Computed values

1. ZnCoOTe (P3m1, No. 156): SCAN density of states within about 0.2 eV of the Fermi energy 0.389 states/eV per atom, average electron speed at the Fermi level 4.332 10⁵ m/s, spin polarisation near the Fermi level -63.33 %, largest local magnetic moment (spin contribution) 2.356 μB
2. NaAsF4 (R-3m, No. 166): PET-MAD-S 1.6+D3(BJ) (machine-learned potential) atomic volume 12.4 Å^3/atom
3. HfGeSi (Fdd2, No. 43): PBE atomic volume 17.1 Å^3/atom
4. GeBi2Sb2Te7 (P-3m1), +1% biaxial strain in the (0001) plane: HSE06@PBE (remark: doubtful: the step to a band edge, which was taken from another method's bands, may not hold here) calculated Eg (direct) 0.420 eV
5. WZr2HfC4 (Cm, No. 8), +0.5% uniaxial strain parallel to [001]: PBEsol a 10.69 angstrom, b-axis lattice constant 3.215 angstrom, cell length c 5.601 angstrom, crystal density 10.39 g/cm³, mean nearest-neighbour distance 2.241 angstrom, shortest C nearest-neighbour distance 2.212 angstrom
6. WV4TaC6 (P-6, No. 174), -1.6% equibiaxial strain in (0001): r2SCAN a 4.930 angstrom, cell length c 5.490 angstrom, crystal density 9.206 g/cm³, mean nearest-neighbour distance 2.124 angstrom, shortest W nearest-neighbour distance 2.127 angstrom, distance from W to its farthest first-shell neighbor 2.127 angstrom
7. ZrC (P6_3mc, No. 186), -3% (0001) biaxial strain, out-of-plane dimension fixed: PBEsol electron band mass 0.31 m_e
8. Ge, isolated sheet: LDA (remark: doubtful) work function φ 4.73 eV
9. Mo3SSe5 (P3m1, No. 156): rev-vdW-DF2 atomic volume 19.7 Å^3/atom
10. PtSnZr2Se8, isolated sheet, uniaxial Δa/a0 = +1.6% at fixed transverse dimensions, with a the shortest lattice vector: LDA ionization potential (IP) 5.69 eV
11. SrIBr (P4/nmm, No. 129), at p = 1.5 GPa: GW (G₀W₀@PBE) calculated band gap 4.87 eV; vs measured: SrIBr (Pnma) at ambient pressure: optical gap = 5.7 eV (78 K)
12. CoPdPt (P3m1): LDA density of states within about 0.2 eV of the Fermi energy 1.167 states/eV per atom, average electron speed at the Fermi level 3.547 10⁵ m/s, spin polarisation near the Fermi level -62.73 %, largest local magnetic moment (spin contribution) 1.977 μB
13. scheelite-type MoCaO4 (I4_1/a, No. 88), -1.5% equibiaxial strain in (001): PBEsol energy relative to the unstrained structure 3.229 meV/atom, average in-plane normal stress (+ tensile, − compressive) -2.799 GPa
14. CrMoW2N4 (Cm, No. 8), -0.75% equibiaxial strain in (100): PBE (remark: doubtful) density of states within about 0.2 eV of the Fermi energy 0.529 states/eV per atom, energy relative to the unstrained structure 2.462 meV/atom, average in-plane normal stress (+ tensile, − compressive) -5.028 GPa
15. AgBF4 (Cmcm), on the lattice of NaBF4: PBEsol (remark: doubtful) harmonic mean of the directional hole effective masses 5.325 m_e
16. Cu2O (Pn-3m): PBEsol GH 5.38 GPa, polycrystalline Young's modulus (Hill) 15.91 GPa, C11 142.8 GPa, C12 125.4 GPa, C44 3.87 GPa; vs measured: shear modulus = 10.3 GPa (Cu2O type, 293 K, Hill average from single-crystal elastic constants, ultrasonic pulse), Young's modulus = 30.12 GPa (cuprite, 293 K), C11 = 121 GPa (cuprite, simple cubic, quoted earlier experiment), C12 = 108.6 GPa (cuprite, 293 K), C44 = 10.9 GPa (4 K, ultrasonic pulse echo)
17. FeRu (Cmmm, No. 65): optB88-vdW magnetic moment 1.62 μB per atom
18. alpha-GaPO4 (P3121), -1.5% uniaxial strain along [11-20]: PBE a 5.004 angstrom, cell length c 11.29 angstrom, crystal density 3.383 g/cm³, mean nearest-neighbour distance 1.595 angstrom, shortest O nearest-neighbour distance 1.546 angstrom, distance from O to its farthest first-shell neighbor 1.548 angstrom; vs measured: unstrained GaPO4 (P3121): a = 4.873, c = 11.032 Å (173 K, diffraction); unstrained GaPO4 (α-quartz homeotype, P3121): density = 3.57 g/cm³ (single crystal, 298 K)
19. α-WP2, -1.5% uniaxial strain parallel to [010]: PBEsol a 8.472 angstrom, b-axis lattice constant 3.103 angstrom, cell length c 7.482 angstrom, crystal density 9.508 g/cm³, mean nearest-neighbour distance 2.376 angstrom, shortest P nearest-neighbour distance 2.185 angstrom; vs measured: WP2 (alpha, monoclinic OsGe2-type, C2/m): a = 8.49, b = 3.162, c = 7.456 Å (single crystal, single-crystal X-ray diffraction, on the paper's own axes); unstrained WP2 (α, C2/m): density = 9.3 g/cm³
20. PTeSbSe2, isolated sheet, in the PTeAsSe2 lattice: PBE (remark: doubtful) ionization potential (IP) 4.54 eV
21. NdGeSi (Imma, No. 74), -4.5% equibiaxial strain in (001): PBE a 3.950 angstrom, b-axis lattice constant 4.091 angstrom, cell length c 15.58 angstrom, crystal density 6.463 g/cm³, mean nearest-neighbour distance 2.652 angstrom, shortest Si nearest-neighbour distance 2.342 angstrom
22. Al2GaY3N6 (P3m1, No. 156), in the In3GaAl2N6 lattice: PBEsol mean nearest-neighbour distance 1.962 angstrom, mean distance d_avg of the 4 nearest atoms from the Y site 2.142 angstrom
23. Sn2Pd3Ag3 (Pmm2, No. 25): PBE atomic volume 17.7 Å^3/atom
24. Pt2Ag2AlAs (P4mm): PET-OMAD-S (machine-learned potential) (remark: without LO-TO splitting) top zone-centre optical mode 335 cm^-1